Task: estimate the HSE result for MnPtNi4 (space group Cmmm).
Answer: computed band gap 0.00 eV

Q: What does ωB97X give for K4CuAgSbBi (space group Cm) (uniaxially strained by +0.5% along [001])?
A: The computed band gap is 5.27 eV.

Task: estimate the DSH result for Cu2N2C2SO (space group Pm).
Answer: computed band gap 4.25 eV

Q: What does WC give for α-silver gallium oxide (biaxial ε∥ = +2.25%, (0001) plane)?
A: The computed band gap is 0.51 eV.
Measurements on unstrained AgGaO2 (R-3m) find an optical gap of 2.38 eV (optical onset).

Q: What does DD-PBE0 give for C7H7BrO4 (space group P-1)?
A: The computed band gap is 5.38 eV.

Q: What does LDA give for Ru2RhNi2Ga5 (space group R-3m) (-1% uniaxial strain along [0001])?
A: The computed band gap is 0.00 eV.

Q: What does HISS+SOC give for Ba2Pt3CuSn4 (space group P-4m2) (+1.5% uniaxial strain along [001])?
A: The computed band gap is 0.00 eV.

Q: What does r²SCAN give for NbNi2Si3 (space group R3m)?
A: The computed band gap is 0.00 eV.

Task: estimate the HSE result for ordered Al0.625Ga0.375N (space group C222) (uniaxially strained by -0.75% along [100]).
Answer: computed band gap 3.73 eV

Q: What does HSE give for VPt3 (space group I4/mmm) (keeping the VAg3 lattice)?
A: The computed band gap is 0.00 eV.

Q: What does GGA-PBEsol give for ScMoN2 (space group Pmm2)?
A: The computed band gap is 0.00 eV.

Q: What does HISS+SOC give for C12H8AgN5O3 (space group C2)?
A: The computed band gap is 3.80 eV.

Q: What does HSE give for ordered ZnSe0.75S0.25 (space group P-43m)?
A: The computed band gap is 2.66 eV.

Q: What does LDA give for RhGa2 (space group P4/mmm) (keeping the CoGa2 lattice)?
A: The computed band gap is 0.00 eV.

Q: What does r²SCAN+D3(BJ) give for GeS2 (germanium disulfide) (space group P3_121)?
A: The computed band gap is 2.22 eV.
As measured, GeS2 (amorphous, glass) has an optical gap of 3.2 eV (approximate).

Q: What does HSE give for Nb8Ni (space group Fmmm) (at 4 GPa)?
A: The computed band gap is 0.00 eV.